First-principles data

Crystal; Symmetry; System; expt.; Functional; Remark; Result
rock-salt ZrN; Fm-3m; neutral Zr vacancy, 54-atom cell; -; GGA-PBEsol; -; DOS near EF (about ±0.4 eV) 0.278 states/eV per atom
SnNi2LaSi; I4mm; -; -; GGA-PBEsol; doubtful: it includes the strain energy of another functional's geometry; E_f -0.63 eV per atom
AgCo; P-6m2; (11-20) slab, 6.7 Å slab; -; GGA-PBE; doubtful: it includes the strain energy of another functional's geometry; E_surf 1.23 J/m2
Al3PSbAs; Cm; -; -; PET-OMAD-S (machine-learned potential); -; "Hill-averaged shear modulus GH 33.51 GPa; Young's modulus (Voigt–Reuss–Hill average) 85.74 GPa; highest Γ-point phonon frequency of the simulation cell 411.1 cm-1; Al3PAs2–Al3PSb2 mixing energy (Cm endmembers as reference) 17.18 meV atom⁻¹; Poisson's ratio (Voigt–Reuss–Hill average) 0.279; calculated Vickers hardness (empirical relation) 5.060 GPa"
Zr2Ge2SeS; P4mm; Ge_Zr× (next to 4 Ge, 4 S and 1 Se), 24-atom cell, μi = μi(pure element); -; DFT-LDA; -; formation energy 4.00 eV
VTaTe4; P2/m; -; -; DFT-LDA; -; net magnetization 0.15 μB/atom
NbAs; I41md; -; a = 3.452, c = 11.673 Å (tetragonal NbAs-type, 300 K, powder XRD), density = 7.93 g/cm³ (tetragonal); GGA-PBEsol; -; "a 3.445 angstrom; unit-cell parameter c 11.59 angstrom; density 8.105 g/cm^3; mean distance to the closest neighbouring atom 2.605 angstrom; minimum interatomic distance 2.605 angstrom"
Janus SnSSe; P3m1; -; -; PBE+D3(BJ); -; cell volume per atom 23.9 Å3/atom